Computed values

| compound | symmetry | case | method | remark | result | experiment |
|---|---|---|---|---|---|---|
| hexagonal ScSb | P6_3/mmc | neutral Ar at an interstitial site (Ar_{i}), supercell size: 32 atoms, chemical potential limit: Sb-rich | OFR2 | doubtful: it includes the strain energy of another functional's geometry | formation energy 6.09 eV | - |
| (100) tetragonal Zn2Ca2Sr surface | I4/mmm | 7.4 Å thick | HSE06 hybrid DFT | - | density of states N(E) averaged over approximately E_F ± 0.2 eV 0.649 states/eV per atom | - |
| trigonal WSi2C3 | P3m1 | neutral C monovacancy (V_{C}) (next to 3 Si and 1 W), periodic cell with 24 atoms | r2SCAN meta-GGA | - | average outward relaxation of the first-neighbor shell around the defect -0.125 angstrom; maximum host-atom displacement 0.350 angstrom | - |
| (110) tetragonal PbCa surface | P4/mmm | 5.0 Å thick | SOGGA | - | density of states N(E) averaged over approximately E_F ± 0.2 eV 0.577 states/eV per atom | - |
| tetragonal PdTi2Si2 | P4/mbm | - | HSE06 hybrid DFT | doubtful: it includes the strain energy of another functional's geometry | formation energy from the elements -0.88 eV/atom | - |
| hexagonal MoNbTa2Se8 | P-6m2 | neutral Mo-on-Ta antisite defect (Mo_{Ta}), vs. pure elements, 36 atoms/cell | rev-vdW-DF2 | doubtful: it includes the strain energy of another functional's geometry | formation energy 0.51 eV | - |
| rhombohedral SnRaF6 | R-3 | - | DFT (PBEsol) | - | elastic modulus C33 96.89 GPa; elastic modulus C44 14.70 GPa; polycrystalline longitudinal sound velocity 3.167 km s⁻¹; v_t (polycrystal) 1.883 km s⁻¹; Θ_D (elastic) 249.2 K | - |
| MgVGe | P4/nmm | - | DFT (PBEsol) | - | lowest zone-center optical phonon frequency (negative if imaginary) 128.3 cm^-1 | - |
| monoclinic AlGaMg3N4 | Cc | neutral Ga monovacancy (V_{Ga}), periodic cell with 36 atoms | r2SCAN meta-GGA | - | max. atomic spin moment m_s 0.398 μ_B | - |
| (010) monoclinic LaCO surface | C2/m | 5.9 Å thick | r2SCAN meta-GGA | doubtful: it includes the strain energy of another functional's geometry | surface energy per unit area 0.94 J/m2 | - |
| orthorhombic ordered Ga0.125Al0.875Sb0.5As0.5 | Pmm2 | - | r2SCAN meta-GGA | - | volume 26.0 A^3/atom | - |
| Bi2Sb4O8BrCl | I4/mmm | - | SevenNet-0 (machine-learned potential) | - | volume 17.2 A^3/atom | - |
| monoclinic Sb6S3Se2Te4 | Cm | - | rVV10 | doubtful: the gap is so narrow that the bands may be crossed or inverted | theoretical bandgap 0.12 eV | - |
| thiogallate-type Al2CdSe4 | - | Ga dopant on an Al site (Ga_{Al}) (site 1 of 2), 1 of 10 replaced | r2SCAN+rVV10 | - | theoretical width of the largest electronic gap close to E_F 2.554 eV; theoretical HOMO-LUMO gap 2.554 eV | undoped Al2CdSe4 (I-4): band gap 3.08 eV (13 K, optical energy gap) |
| tetragonal Ga5InAg | P4/mmm | - | BEEF-vdW | - | density of states N(E) averaged over approximately E_F ± 0.4 eV 0.382 states/eV per atom | - |
| orthorhombic Sn2AgPdBa | Cmme | - | HISS | - | density of states N(E) averaged over approximately E_F ± 0.4 eV 0.401 states/eV per atom | - |
| rhombohedral In3VMg2S8 | R-3m | neutral Cu at an interstitial site (Cu_{i}), vs. pure elements, 28 atoms/cell | TM | doubtful: it includes the strain energy of another functional's geometry | formation energy 0.43 eV | - |
| fergusonite NbLuO4 | C2/c | Au dopant on a Nb site (Au_{Nb}), 1 of 4 replaced | HSE06 hybrid DFT | - | unit cell dimension a 6.851 angstrom; b-axis length 10.78 angstrom; lattice parameter c 5.024 angstrom; avg. dopant–NN distance (4 neighbors) 1.974 angstrom; change in average atomic volume -0.011 % | - |
| cubic K2FrAs | Fm-3m | - | B3LYP | - | theoretical width of the largest electronic gap close to E_F 1.245 eV; theoretical HOMO-LUMO gap 1.245 eV | - |
| cubic Hf3La2O9 | I23 | vanadium dopant on a Hf site, 1 of 6 replaced | r2SCAN+D3(BJ)-ATM | - | energy of substitution 3.04 eV | - |
| tetragonal Zn2Ni5As | I4/mmm | - | PET-OMat-S (machine-learned potential) | - | lowest zone-center optical phonon frequency (negative if imaginary) 119.8 cm^-1 | - |
| Ti7CuAl6 | P2/m | Mg substituting for Ti (site 2 of 4), 1 in 14 | r2SCAN+SOC | - | density of states N(E) averaged over approximately E_F ± 0.4 eV 0.811 states/eV per atom | - |
| (010) orthorhombic AlIn2N2P surface | Imm2 | 10.0 Å thick | DFT (PBEsol) | - | surface energy per unit area 0.13 J/m2 | - |
| tetragonal EuC2 | I4/mmm | neutral O at an interstitial site (O_{i}), periodic cell with 24 atoms | HSE06 hybrid DFT | - | density of states N(E) averaged over approximately E_F ± 0.4 eV 0.381 states/eV per atom; near-E_F spin polarization 90.09 %; M_tot per cell 55.82 μ_B; max. atomic spin moment m_s 6.746 μ_B | - |
| rhombohedral HfPbSc2O6 | R3 | Mg dopant on a Sc site (Mg_{Sc}) (site 2 of 2), 1 of 8 replaced | DD-RSH-CAM | - | theoretical width of the largest electronic gap close to E_F 2.899 eV; theoretical HOMO-LUMO gap 1.798 eV; M_tot per cell 1 μ_B; max. atomic spin moment m_s 0.204 μ_B | - |
| tetragonal Bi4AgRhLa2 | P-4m2 | - | r2SCAN meta-GGA | - | unit cell dimension a 4.686 angstrom; lattice parameter c 10.13 angstrom | - |
| LiTl2GaF6 | P-3m1 | (11-20) surface, 8.8 Å film | SevenNet-l3i5 (machine-learned potential) | - | surface energy per unit area 0.07 J/m2 | - |
| tetragonal NbSi4C5 | I-4m2 | Ge dopant on a C site (Ge_{C}) (site 2 of 3), 1 of 25 replaced | r2SCAN meta-GGA | - | unit cell dimension a 3.161 angstrom; lattice parameter c 22.96 angstrom; avg. dopant–NN distance (4 neighbors) 2.202 angstrom; change in average atomic volume 3.111 % | - |
| CsTiTe2 | C2/c | - | BEEF-vdW | doubtful | effective mass of electrons 1.75 m_e | - |
| MnRu5Al4 | P4/mmm | - | r2SCAN meta-GGA | - | magnetization M 0.21 μ_B/atom | - |
| (100) orthorhombic Sr3As2 surface | Immm | 11.4 Å thick | GAM | - | E_vac − E_F 3.12 eV | - |
| tetragonal Al4NiRu3 | I4/mmm | neutral Ru-on-Ni antisite defect (Ru_{Ni}), vs. pure elements, 32 atoms/cell | HSE06 hybrid DFT | doubtful: it includes the strain energy of another functional's geometry | formation energy 0.34 eV | - |